Simulation summary

Measurements on unstrained Cr2Se3 (M (monoclinic, I2/m), C2/m) find a density of 5.8 g/cm³. Measurements on unstrained Cr2Se3 (R-3) find a = 6.25, c = 17.28 Å (diffraction). We ran DFT (PBEsol) on rhombohedral chromium sesquiselenide [R-3, rhombohedral] (ε_biax = -2% in the (0001) plane) and found that its lattice constant a is 6.114 Å, its c lattice constant is 17.50 Å, its ρ_calc is 5.994 g/cm^3, its average nearest-neighbour interatomic distance is 2.467 Å, its shortest bond length from Se to its first coordination sphere is 2.462 Å and its largest Se–ligand distance in the first coordination shell is 2.539 Å.
We ran rVV10 on C4H10NO5Re [Pca21] (at 2 GPa) (remark: doubtful) and found that its CBM effective mass is 7.59 m_0.
We ran MACE-MPA-0 (machine-learned potential) on Ti₂Au₂C [R-3m, rhombohedral] and found that its bulk modulus B is 121 GPa.
When Co₃Pd₅ [P4/mmm, tetragonal] (ε_biax = -1.5% in the (001) plane) is calculated with PBEsol+DMFT, the calculated energy gap is 0.00 eV.
We ran HSE06+D3 on Hf₂Te₃SeCl₄ [Cm, monoclinic] and found that its volume is 28.1 Å3/atom.
When Pt₇Cu [Fm-3m, cubic] is calculated with HSE12, the calculated energy gap is 0.00 eV.
When Ba₂Zn₇Al [P-4m2, tetragonal] is calculated with PET-OMat-S (machine-learned potential), the Hill-averaged shear modulus G_H is 14.55 GPa, the VRH-averaged elastic modulus E is 38.77 GPa, the stiffness matrix element C11 is 61.26 GPa, the stiffness matrix element C12 is 24.75 GPa, the stiffness matrix element C13 is 32.68 GPa and the stiffness matrix element C33 is 45.86 GPa.
When Cu₂GeSn₃O₆ [Cm, monoclinic] is calculated with AM05+U, the directionally averaged hole effective mass (harmonic mean) is 0.821 m_0.
When Lu₂ScAlO₆ [C2/m, monoclinic] is calculated with DFT (PBEsol), the directionally averaged hole effective mass (harmonic mean) is 1.200 m_0.
We ran vdW-DF-C09 on CuNiO₂ [R-3m, rhombohedral] and found that its net magnetization is 0.24 μ_B/atom.
We ran PET-OMAD-S (machine-learned potential) on MgZn3S2Se2 [Fmm2] and found that its volume is 21.6 Å3/atom.
When Mn₂Fe₃Co₂Pt [C2/m, monoclinic] is calculated with DFT-LDA, the net magnetization is 2.18 μ_B/atom.
When PbZn₄Se₅ [I4/mmm, tetragonal] is calculated with r2SCAN meta-GGA, the lattice constant a is 3.968 Å, the c lattice constant is 26.94 Å, the ρ_calc is 6.761 g/cm^3 and the average nearest-neighbour interatomic distance is 2.598 Å.
We ran MACE-MPA-0 (machine-learned potential) on Sc₄AsS₄ [C2/m, monoclinic] (uniaxially strained by +3% along [100]) and found that its E_strain is 5.273 meV/atom and its uniaxial normal stress (compression negative) is 2.705 GPa.
When Rb4HClBr2 [P2/m] is calculated with DFT (PBEsol) (remark: without LO-TO splitting), the highest phonon wavenumber at q = 0 (without LO–TO splitting) is 450 1/cm.
When Ge₂TiSnO₆ [Fm-3m, cubic] is calculated with r2SCAN meta-GGA, the volume is 12.2 Å3/atom.
We ran HSE06 hybrid DFT on RbNa₂Bi [Pmmn, orthorhombic] and found that its calculated energy gap is 0.31 eV.
When Ta2MoCo8Ni [P3m1] is calculated with EAM (force field), the min. optical phonon freq. at Γ (imag. as negative) is 16.85 1/cm.
We ran DFT (PBEsol) on iron palladium [Pm-3m, cubic] (remark: not the ground state; without LO-TO splitting) and found that its highest phonon wavenumber at q = 0 (without LO–TO splitting) is 184 1/cm.
We ran r2SCAN meta-GGA on CsLiTeBr₄Cl₂ [C2, monoclinic] (4 GPa) and found that its volume is 30.0 Å3/atom.
We ran MACE-MPA-0 (machine-learned potential) on niobium hemicarbide [P-3m1, trigonal] and found that its volume is 14.1 Å3/atom.
We ran HSE06 hybrid DFT on Co₃Ru₂Cu₂ [C2/m, monoclinic] and found that its calculated energy gap is 0.00 eV.
When Ta₂Pb [I4/mmm, tetragonal] is calculated with PBEsol+SOC, the electronic density of states near the Fermi level (within about 0.2 eV) is 0.438 states/eV per atom and the ⟨v_F⟩ is 4.565 10⁵ m/s.
When TiIrCo₄ [F-43m, cubic] (uniaxially strained by -1.2% along [001]) is calculated with DFT (PBEsol), the electronic density of states near the Fermi level (within about 0.2 eV) is 1.238 states/eV per atom, the spin polarization ratio near the Fermi energy is -59.03 %, the maximum site-projected spin moment is 1.454 μ_B, the E_strain is 1.428 meV/atom and the uniaxial normal stress (compression negative) is -3.122 GPa.
When Sr₂Pt₄AgSb₃ [P-4m2, tetragonal] (uniaxially strained by -4.5% along [001], zero transverse strain) is calculated with r2SCAN meta-GGA (remark: doubtful), the electronic density of states near the Fermi level (within about 0.2 eV) is 0.345 states/eV per atom.
We ran DFT (PBEsol) on kesterite CZSiS and found that its CBM effective mass is 0.21 m_0.
When MgHg₅Se₆ [R32, rhombohedral] is calculated with MGGAC, the CBM effective mass is 0.08 m_0.
When Sr₂UCu₂S₅ [C2/m, monoclinic] is calculated with DFT-LDA, the net magnetization is 0.20 μ_B/atom.
When Sc2S2Se [Immm] is calculated with LAK (remark: doubtful: it includes the strain energy of another functional's geometry), the formation energy per atom is -2.08 eV per atom.
We ran LDA+U on Ba₃FeSn₂O₉ [P-3m1, trigonal] (5 GPa) and found that its net magnetization is 0.27 μ_B/atom.
We ran PET-OMat-S (machine-learned potential) on CoNi5Al [I4mm] and found that its stiffness matrix element C44 is 130.9 GPa, its ν (Hill average) is 0.299, its polycrystalline longitudinal sound velocity is 6.115 km/s, its transverse elastic wave velocity in the polycrystal is 3.274 km/s and its θ_D^el is 487.3 K.
We ran r2SCAN meta-GGA on Al₄B₃P₇ [Imm2, orthorhombic] and found that its CBM effective mass is 0.36 m_0.